Simulation summary

K3Pb4O6 (R3) / r²SCAN / volume per atom: 23.5 Å3/atom
silicon pyrophosphate (P63/m) / PBE / volume per atom: 12.0 Å3/atom; vs lab value: SiP2O7 (P21/c): volume 11.01 Å³/atom (diffraction)
NbVO4 (Cmmm) / r2SCAN+U / volume per atom: 11.1 Å3/atom
beta-stannous fluoride (P212121) / r2SCAN+rVV10 / volume per atom: 17.0 Å3/atom; vs lab value: volume 18.11 Å³/atom (diffraction)
HoOCl (R-3m) / r2SCAN+rVV10 / volume per atom: 18.8 Å3/atom; vs lab value: HoOCl (P4/nmm): volume 16.68 Å³/atom (diffraction)
PaCBr (P4/nmm) / r2SCAN+rVV10 / volume per atom: 20.6 Å3/atom
NaLiThN2 (P3m1) / r²SCAN / volume per atom: 15.0 Å3/atom
Sc6CoBi2 (P-62m) / r²SCAN / volume per atom: 22.8 Å3/atom
elpasolite K2NaCrF6 / PBE / volume per atom: 14.9 Å3/atom; vs lab value: volume 14.17 Å³/atom (293 K, diffraction)
BaPdH3 (Pm-3m) / r²SCAN / volume per atom: 12.5 Å3/atom
CaMg3Mn2N4 (P3m1) / r²SCAN / volume per atom: 12.1 Å3/atom
BaAg2S2 (P-3m1) / r²SCAN / volume per atom: 24.1 Å3/atom; vs lab value: volume 23.97 Å³/atom (diffraction)
sodium lanthanum oxide (C2/c) / r²SCAN / volume per atom: 16.4 Å3/atom
AcRu2Ga2 (I4/mmm) / PBEsol / volume per atom: 19.0 Å3/atom
PaNi2B2C (I4/mmm) / r²SCAN / volume per atom: 10.8 Å3/atom
Sc3AlO6 (Pna21) / HSE06 / volume per atom: 11.6 Å3/atom
Li2VCl4 (Cmmm) / r²SCAN / volume per atom: 19.3 Å3/atom
CuMn2F6 (P2/c) / r2SCAN+U / volume per atom: 13.0 Å3/atom
PaO2H (Fm-3m) / r²SCAN / volume per atom: 9.9 Å3/atom
strontium tellurite (P213) / r²SCAN / volume per atom: 17.9 Å3/atom; vs lab value: SrTeO3 (C2): volume 17.89 Å³/atom (295 K, diffraction)
Pr2MoC2 (P42/mnm) / r²SCAN / volume per atom: 18.0 Å3/atom; vs lab value: volume 17.44 Å³/atom (diffraction)
Sr4Ni11O25 (P-1) / r2SCAN+rVV10 / volume per atom: 12.1 Å3/atom
Na4Zn3Ge2P3 (P3m1) / r2SCAN+rVV10 / volume per atom: 20.7 Å3/atom
Li2NiFe2O5 (C2/m) / r2SCAN+U / volume per atom: 9.1 Å3/atom